Simulation summary

| Crystal | Space group | Case | Theory | Cell volume per atom [Å3/atom] | experiment |
|---|---|---|---|---|---|
| orthorhombic Ga2 N4 Si1 Zn1 | Pmn2_1 | - | DFT (r2SCAN) | 11 | - |
| HfPd2Ag2 | Cmmm | - | DFT (PBEsol) | 16 | - |
| trigonal Ge2 I4 Pt1 Te2 | P-3m1 | - | rev-vdW-DF2 | 32 | - |
| rhombohedral Y2Zn16Al intermetallic | R3m | - | DFT (r2SCAN) | 16 | - |
| Pb15NiS32 | C2 | - | hybrid DFT (HSE06) | 24 | - |
| triclinic SrY3Si4 (strontium yttrium silicide) | P-1 | - | r2SCAN+rVV10 | 23 | - |
| orthorhombic RbK2VO4 (rubidium potassium vanadium oxide) | Pnma | - | DFT (r2SCAN) | 18 | - |
| monoclinic O3 Si1 V1 | C2/c | - | DFT (r2SCAN) | 10 | - |
| orthorhombic RbTaNb2O8 (rubidium tantalum niobium oxide) | Cmc2_1 | - | r2SCAN+rVV10 | 15 | - |
| hexagonal close-packed rhenium | - | - | DFT (r2SCAN) | 15 | volume 14.71 Å³/atom (diffraction) |
| VRu2Ir | Cmcm | - | DFT (r2SCAN) | 14 | - |
| monoclinic lanthanum tungsten nitride | C2/c | - | hybrid DFT (HSE06) | 17 | - |
| tetragonal IrTa2O6 (iridium tantalum oxide) | P4_2/mnm | - | DFT (r2SCAN) | 12 | - |
| monoclinic P5 Pd4 S3 | P2_1 | - | DFT (r2SCAN) | 18 | - |
| cubic Mg32Te31 (magnesium telluride) | Pm-3m | spin-paired calculation | r2SCAN+rVV10 | 26 | - |
| triclinic Al2 S5 Si1 Te2 Tl4 | P-1 | - | r2SCAN+rVV10 | 28 | - |
| rhombohedral B1 Be4 C3 N1 Si3 | R3m | - | DFT (r2SCAN) | 9 | - |
| hexagonal EuTa7O19 (europium tantalum oxide) | P-6c2 | - | DFT (r2SCAN) | 12 | - |
| cubic Cl4 Cs3 Mg4 Na1 Te4 | P-43m | - | r2SCAN+rVV10 | 36 | - |
| chalcopyrite MnSnAs2 | - | - | HSE06+D3 | 26 | - |
| monoclinic Ca1 Cu12 Se24 Si6 Sr5 | C2 | - | DFT (LDA) | 22 | - |
| triclinic Ba1 F5 H6 N3 Zn3 | P1 | - | DFT (r2SCAN) | 13 | - |
| trigonal B144 Ni1 O23 | P3m1 | - | DFT (r2SCAN) | 7 | - |
| orthorhombic Al1 As1 Ge1 O6 | Pmn2_1 | - | r2SCAN+rVV10 | 9 | - |